Simulation summary

DFT (PBE) predicts that a (0001)-oriented surface of hexagonal MoSi₂ (8.8 Å thick film) has an electron work function of 4.2 eV. In the lab, MoSi2 (I4/mmm) shows a work function of 4.73 eV.
DFT (LDA) gives Ge substituting for Ni in 3R-AgNiO2 (R-3m) (25% Ge) a density of electronic states g(E) within roughly 0.4 eV on either side of the Fermi level of 0.641 states/eV per atom, a total spin moment per cell of 0.000 Bohr magnetons and a highest spin moment of any atom of 0.000 Bohr magnetons.
DFT (PBE) predicts that As substituting for Se in sulvanite Cu3NbSe4 (P-43m) (1 in 16) has a substitution energy E_sub of 1.6 eV.
DFT (PBEsol) predicts that a (112̄0)-oriented surface of hexagonal Cs₂GeCS (P6̄m2) (3.6 Å thick film) (remark: doubtful: the cells may differ in a second way, such as a distortion that only some of them made, so their differences needn't come from the stated change) has a surface energy γ of 0.1 J/m².
DFT (PBE) predicts that a (112̄0)-oriented surface of rhombohedral In₃Ga₂PAs₄ (R3m) (6.3 Å thick film) has an electron affinity (EA) of 4.5 eV.
DFT (PBEsol) predicts that Mo (Im-3m) has a cell length a of 3.132 Å, a mass density of 10.38 g cm⁻³, an average distance from each atom to its closest neighbor of 2.712 Å and an average distance from Mo to its 8 nearest neighbors of 2.712 Å. Experimentally, Mo (Im-3m) has a = 3.15 Å and a density of 10.2 g/cm³ (bcc, 298 K).
DFT (LDA) gives B replacing N (site 1 of 3) in hexagonal hafnium zirconium nitride (Hf₅ZrN₆) (P6̄m2) (16.7% B doping) a density of electronic states g(E) within roughly 0.4 eV on either side of the Fermi level of 0.347 states/eV per atom.
DFT (PBEsol) predicts that trigonal HfNb₂CN₂ (P3̄m1) has a calculated VBM–CBM gap of 0.0 eV.
DFT (r2SCAN) gives monoclinic NaOH (P21/m) a volume of 10 Å3/atom. Experimentally, NaOH (P21/m) has a volume of 10.98 Å³/atom (diffraction).
DFT (LDA) gives a neutral H interstitial in TiRu3O8 (R-3) (24-atom cell, from the pure elements) (remark: doubtful: it includes the strain energy of another functional's geometry) a formation energy of -1.2 eV.
DFT (PBEsol) predicts that a (110) film of FeRh (about 10 Å thick, with Mn for the outermost Fe) has a density of electronic states g(E) within roughly 0.2 eV on either side of the Fermi level of 1.022 states/eV per atom, a spin polarization ratio near the Fermi energy of -23.44 % and a highest spin moment of any atom of 3.733 Bohr magnetons.
WC predicts that a neutral O interstitial in TeO2 (P43212) (24-atom cell, Te-rich) (remark: doubtful: it includes the strain energy of another functional's geometry) has a formation energy of 2.8 eV.
DFT (LDA) gives a (110)-oriented surface of cubic niobium carbide (NbC) (F4̄3m) (8.5 Å thick film) an electron work function of 4.3 eV. Experiment gives NbC (Fm-3m) a work function of 3.8 eV.
MACE-MPA-0 (machine-learned potential) gives orthorhombic Sn₆SiGeO₁₆ (Pmmm) an incompressibility of 184 GPa.
PBE+D3(BJ) gives a sheet of BiTaSe4 (Cm) (2 layers) an electron work function of 5.4 eV.
MACE-MPA-0+D3(BJ) (machine-learned potential) predicts that a neutral vacancy on the S sublattice (site 2 of 3) in orthorhombic ordered MoS₁.₅Se₀.₅ (Pmm2) (24-atom cell, μ_i = μ_i(pure element)) has a formation energy of 3.0 eV.
DFT (PBEsol) predicts that Zn replacing Ga (10-fold site) in trigonal intermetallic Au₃In₂Ga₄ (P3̄m1) (25% Zn doping) has a cell length a of 4.385 Å, a length of lattice vector c of 10.81 Å, a ⟨d⟩ from the doped site to its 10 NNs of 2.873 Å and a volumetric strain based on volume per atom of -1.766 %.
MS2 predicts that monoclinic Na₃BP₂ (P2₁/c) (remark: doubtful: it includes the strain energy of another functional's geometry) has an E_form of -0.4 eV/atom.
DFT (PBEsol) gives Al substituting for Ni in rammelsbergite (NiAs2) (Pnnm) (12.5% Al) a cell length a of 4.766 Å, a cell length b of 5.820 Å, a length of lattice vector c of 3.572 Å, a ⟨d⟩ from the doped site to its 6 NNs of 2.514 Å and a volumetric strain based on volume per atom of 2.837 %.
SCAN predicts that a (001)-oriented surface of rock salt PbSe (9.3 Å thick film) has an ionisation energy of 4.6 eV.
DFT (r2SCAN) gives orthorhombic titanium vanadium germanide (TiVGe₄) (F222) a density of electronic states g(E) within roughly 0.4 eV on either side of the Fermi level of 0.443 states/eV per atom.
hybrid DFT (HSE06) gives Al replacing Sn in trigonal zirconium tin sulfide (ZrSnS₄) (P3m1) (1-in-4 replacement) a calculated widest band gap in the vicinity of the Fermi level of 1.347 eV and a calculated electronic gap between occupied and empty levels of 0.000 eV.
optB88-vdW predicts that a two-dimensional crystal of monoclinic ordered InSe₀.₅S₀.₅ (Cm) (2-layer-thick film) (remark: doubtful) has an ionisation energy of 6.0 eV.
rigid-ion Morse (force field) gives orthorhombic ordered Sn₀.₅Si₀.₅O₂ (Pnc2) an incompressibility of 176 GPa.
revPBE predicts that a (100)-oriented surface of tetragonal intermetallic Co₃Cu (I4/mmm) (5.2 Å thick film) has a density of electronic states g(E) within roughly 0.2 eV on either side of the Fermi level of 1.330 states/eV per atom, a spin polarization ratio near the Fermi energy of -75.76 % and a highest spin moment of any atom of 1.803 Bohr magnetons.
PBE+D3 predicts that a (101̄0)-oriented surface of 4H-SiC (P6₃mc) (hydrogen-terminated film, 5.3 Å thick) has an electron affinity (EA) of 1.9 eV.
PET-OMAD-S (machine-learned potential) predicts that trigonal magnesium tin bromide (MgSn₂Br₆) (P3̄1m) has a c44 of 18.57 GPa, a polycrystalline Poisson's ratio ν (Hill average) of 0.346, an aggregate compressional wave velocity V_P of 3.239 km s⁻¹, a polycrystalline transverse sound velocity of 1.570 km s⁻¹ and a Debye temperature Θ_D from the average sound velocity of 167.9 K.
DFT (PBE) predicts that orthorhombic CsPbBrCl₂ (Pmn2₁) (remark: doubtful: it includes the strain energy of another functional's geometry) has an E_form of -1.5 eV/atom.
LAK predicts that Y2Sc3InN6 (Cm) (remark: doubtful: it includes the strain energy of another functional's geometry) has an E_form of -1.6 eV/atom.
PBE+D3(BJ) predicts that a two-dimensional crystal of monoclinic SnSiS₂Te₂ (Pm) (2-layer-thick film) has a density of electronic states g(E) within roughly 0.2 eV on either side of the Fermi level of 0.362 states/eV per atom.
DFT (LDA) gives a neutral vacancy on the Te sublattice (site 3 of 3) in trigonal Hf₂ZrSe₃Te₃ (P3m1) (36-atom cell, μ_i = μ_i(pure element)) (remark: doubtful: it includes the strain energy of another functional's geometry) a formation energy of 3.5 eV.
PBEsol+U gives Sr3CaPb2Ti2O12 (P-4) (remark: doubtful: it includes the strain energy of another functional's geometry) an enthalpy of mixing ΔH_mix from the I4/m end members Sr₂PbTiO₆ and Ca₂PbTiO₆ of 2.425 meV/atom.